Simulation summary

* Ru2VO6 in P42/mnm: HSE06 ΔH_f -1.42 eV/atom
* NaAgO2 in Cmcm, orthorhombic: TPSS (remark: doubtful: it includes the strain energy of another functional's geometry) ΔH_f -0.63 eV/atom
* Ni5GaAs in P4/mmm: PBEsol ΔH_f -0.32 eV/atom
* BaPdBiO6 in P312, trigonal: LAK (remark: doubtful: it includes the strain energy of another functional's geometry) ΔH_f -1.23 eV/atom
* Y4AuAsSe2 in P-1: PET-OMAD-S (machine-learned potential) ΔH_f -1.52 eV/atom
* Lu4AsP3 in Pm-3m: r2SCAN ΔH_f -1.78 eV/atom
* Fe4NiGa2 in R-3m, rhombohedral: MS-B86bl (remark: doubtful: it includes the strain energy of another functional's geometry) ΔH_f -0.22 eV/atom
* Ni6Mn5Fe in C2/m: PBEsol (remark: doubtful) ΔH_f 0.04 eV/atom
* Au2HgSiSeTe3 in P1, triclinic: HSE06 (remark: doubtful: it includes the strain energy of another functional's geometry) ΔH_f -0.09 eV/atom
* Hf7Rh6 in R-3m, rhombohedral: r2SCAN ΔH_f -0.75 eV/atom
* Sc2PAs in R-3m: r2SCAN ΔH_f -1.65 eV/atom
* NiAs-type PtSn in P6_3/mmc, hexagonal: PBEsol ΔH_f -0.60 eV/atom [experimental value: formation enthalpy -117.2 kJ/mol (298 K, direct calorimetry)]
* C7H6P2 in P21: PET-OMAD-S+D3(BJ) (machine-learned potential) ΔH_f 0.12 eV/atom
* CuAgGa2Se4 in P1, triclinic: HSE06 (remark: doubtful: it includes the strain energy of another functional's geometry) ΔH_f -0.54 eV/atom
* LiZrRhPb in F-43m, cubic: rVV10 ΔH_f -0.47 eV/atom
* WMo2Pt in Amm2, orthorhombic: HSE06 (remark: doubtful: it includes the strain energy of another functional's geometry) ΔH_f -0.02 eV/atom
* ZrV3Co4Ge4 in Pm: r2SCAN ΔH_f -0.33 eV/atom
* Zr6NiSn2 in P-62m: r2SCAN ΔH_f -0.49 eV/atom
* ordered Hf0.5Zr0.5Fe2 in P-3m1, trigonal: MACE-MPA-0 (machine-learned potential) ΔH_f -0.29 eV/atom
* CaNi4In2Sn in R-3m, rhombohedral: PET-OMat-S (machine-learned potential) ΔH_f -0.13 eV/atom
* AlBNAs in P3m1, trigonal: PBEsol ΔH_f -0.38 eV/atom
* NbIr3Al2 in P4/mmm, tetragonal: AM05 (remark: doubtful: it includes the strain energy of another functional's geometry) ΔH_f -0.83 eV/atom
* MnNiS2 in R-3m, rhombohedral: RPA@PBEsol (remark: doubtful: it includes the strain energy of another functional's geometry) ΔH_f -0.38 eV/atom
* Ba2BiTaO6 in C2/m, monoclinic: SCAN ΔH_f -2.80 eV/atom